Simulation summary

DFT (PBEsol) run on NiCu2Zn in P4/mmm finished: lattice parameter a = 3.541 Å, c-axis lattice parameter = 3.647 Å, mass density = 9.119 g/cm3, average nearest-neighbor distance ⟨dNN⟩ = 2.504 Å, distance from nickel to the closest atom in its first coordination shell = 2.504 Å, longest Ni bond length in the first coordination shell = 2.542 Å [measured: a = 3.635, c = 3.635 Å]
DFT (r2SCAN) run on MgS in P63mc, +2.4% biaxial strain in the (0001) plane, other dimensions held finished: computed min. direct gap = 3.955 eV
vdW-DF-cx run on HgSn2ZnO4 in P4/nmm finished: density of states within about 0.4 eV of the Fermi energy = 0.202 states/eV per atom
DFT (PBEsol) run on NaFeZr2O6 in Amm2 (remark: not the ground state) finished: mass density = 4.283 g/cm3, average nearest-neighbor distance ⟨dNN⟩ = 2.010 Å, lattice parameter a = 8.096 Å, b = 5.612 Å, c-axis lattice parameter = 6.098 Å, ⟨d⟩ from the Na site to its 7 NNs = 2.738 Å
PET-OMAD-S (machine-learned potential) run on Al3PAs2 in Imm2, on the lattice of Ga3PAs2 (remark: without LO-TO splitting) finished: top zone-centre optical mode = 419 cm^-1
DFT (PBE) run on rhombohedral GeTe, -1% biaxial strain in the (0001) plane finished: mean atomic volume = 28.5 A^3/atom [measured: unstrained GeTe (Fm-3m): volume = 27.27 Å³/atom (diffraction)]
DFT (r2SCAN) run on ScGa3Al2N6 in P3m1 (remark: doubtful: it includes the strain energy of another functional's geometry) finished: formation energy from the elements = -1.13 eV/atom
LAK run on Re2HgGa in P4/mmm finished: computed band-gap energy = 0.00 eV
PET-OMAD-S (machine-learned potential) run on RbLaTa2O7 in P4/mmm, +1% biaxial strain in the (110) plane finished: mean atomic volume = 15.6 A^3/atom
DFT (PBE) run on AlB2-type HfB2 finished: C33 = 455.5 GPa, C44 = 263.9 GPa, polycrystalline Poisson's ratio ν (Hill average) = 0.129, vL (polycrystal) = 7.205 km s⁻¹, vt (polycrystal) = 4.703 km s⁻¹, Debye temperature (elastic) = 714.7 K [measured: Poisson's ratio = 0.12 (AlB2 type), Debye temperature = 499 K (calorimetric, low temperature, acoustic modes only convention, low-temperature heat capacity)]
DFT (r2SCAN) run on WAs in P63mc (remark: doubtful) finished: average electron speed at the Fermi level = 3.717 10⁵ m/s
DFT-LDA run on MoNbTe4 in P-6m2 finished: density of states within about 0.2 eV of the Fermi energy = 0.556 states/eV per atom
PET-MAD-S 1.6 (machine-learned potential) run on Cd4Mg3SeTe6 in R3m finished: K0 = 38 GPa
PET-OMat-S (machine-learned potential) run on TiPdSi2 in Pmn21, -1.5% biaxial strain in the (001) plane finished: ΔE vs. the undeformed cell = 5.150 meV atom⁻¹, mean in-plane stress σ∥ (positive = tensile) = -3.875 GPa
PBE0 run on CaCdSi2O6 in C2/c, on the lattice of CaZnSi2O6 finished: computed min. direct gap = 6.829 eV
optB86b-vdW run on monoclinic AlNbO4 in C2/m, +1.5% biaxial strain in the (100) plane (remark: doubtful) finished: reciprocal of the direction-averaged inverse hole effective mass = 3.175 m₀